Calculated properties

Formula, Symmetry, System, Functional, Remark, Result, measured
Ti₄PtGa, "I422, tetragonal", -, r2SCAN meta-GGA, -, formation energy -0.50 eV/atom, -
ordered Mg₀.₅Cd₀.₂₅Zn₀.₂₅S, "Cm, monoclinic", at 6 GPa, DFT (PBEsol), -, hole mass (harmonic mean over directions) 0.488 m_e, -
MnFe₈Ni₃, "Pmmm, orthorhombic", -, PBEsol+SOC, -, "density of states within about 0.4 eV of the Fermi level 1.053 states/eV per atom; largest spin moment on one atom 3.105 μB; largest orbital moment on one atom, in size 0.068 μB", -
ordered ZnS₀.₅Se₀.₅, "R3m, rhombohedral", at 1.5 GPa, DFT (PBEsol), -, mean electron effective mass 0.14 m_e, -
HfPdCoGa, F-43m, -, rMS-RPBEl, -, formation energy -0.64 eV/atom, -
Ni3AuCu2In2, Amm2, -, r2SCAN meta-GGA, -, calculated band gap 0.00 eV, -
Ga₂Au₂Sn, "P3m1, trigonal", -, r2SCAN meta-GGA, -, volume 21.3 Å³/atom, -
CuAg₄Zn₄, "I4/mmm, tetragonal", -, HSE06 hybrid DFT, -, calculated band gap 0.00 eV, -
RhCu₇, "Fm3̄m, cubic", -, DFT (PBEsol), -, density of states within about 0.2 eV of the Fermi level 0.460 states/eV per atom; shear modulus (Hill average) 57.51 GPa; Young's modulus (Hill average) 155.9 GPa; elastic constant C11 217.7 GPa; elastic constant C12 160.0 GPa; elastic constant C44 90.99 GPa, -
Sc₂Se₂Te, "Immm, orthorhombic", -1% biaxial strain in the (001) plane, r2SCAN meta-GGA, -, volume 26.7 Å³/atom, -
BaCuSi₂, "Cmcm, orthorhombic", -, DFT (PBEsol), -, elastic Debye temperature 349.1 K, -
LuRu₂GeC, "Cmcm, orthorhombic", -, DFT (PBEsol), -, formation energy -0.44 eV/atom, -
WNi7, P-6m2, -, r2SCAN meta-GGA, -, density of states within about 0.2 eV of the Fermi level 0.911 states/eV per atom, -
TiTaRe₃, "Fmm2, orthorhombic", -, AM05, -, density of states within about 0.2 eV of the Fermi level 0.621 states/eV per atom, -
Mg2GdCu, I4/mmm, -, r2SCAN meta-GGA, -, bulk modulus 50 GPa, -
nitrogen, "P6₃/mmc, hexagonal", -, DFT-LDA, doubtful, hole mass (harmonic mean over directions) 2.728 m_e, -
C4H12Br6O4Ta2, P-1, -4.5% biaxial strain in the (001) plane, rVV10, doubtful, mean electron effective mass 4.10 m_e, -
C₈O₄S₂, "Pca2₁, orthorhombic", -, TASK, -, mean electron effective mass 5.35 m_e, -
rhombohedral chromium(III) selenide, -, -, DFT (PBEsol), -, lattice constant a 6.239 Å; lattice constant c 17.19 Å; density 5.861 g/cm³; mean distance to the nearest neighbour 2.482 Å; shortest distance from Se to its first shell of neighbours 2.477 Å; longest distance from Se to its first shell of neighbours 2.548 Å, "a = 6.25, c = 17.28 Å (diffraction); Cr2Se3 (M (monoclinic, I2/m), C2/m): density = 5.84 g/cm³ (X-ray density)"
BaZnSb₂, "P4/nmm, tetragonal", +0.8% biaxial strain in the (001) plane, HSE06 hybrid DFT, -, "density of states within about 0.2 eV of the Fermi level 0.100 states/eV per atom; energy relative to the unstrained cell 1.171 meV/atom; mean in-plane stress, positive in tension 0.749 GPa", -
Na₂SiMoN₄, "I4̄, tetragonal", +3% biaxial strain in the (001) plane, DFT (PBEsol), -, volume 13.9 Å³/atom, -
Hf3Zr3Ru4Ir2, P4/mmm, -, DFT (PBEsol), -, density of states within about 0.4 eV of the Fermi level 0.584 states/eV per atom, -
Ca₃Fe₂O₅Br₂, "I4/mmm, tetragonal", -, DFT (PBEsol), doubtful, formation energy -2.14 eV/atom, -
Eu₂O₂Se, "P3̄m1, trigonal", +3% uniaxial strain along [11-20], PET-OMat-S (machine-learned potential), -, "energy relative to the unstrained cell 4.479 meV/atom; uniaxial stress, positive in tension 2.572 GPa", -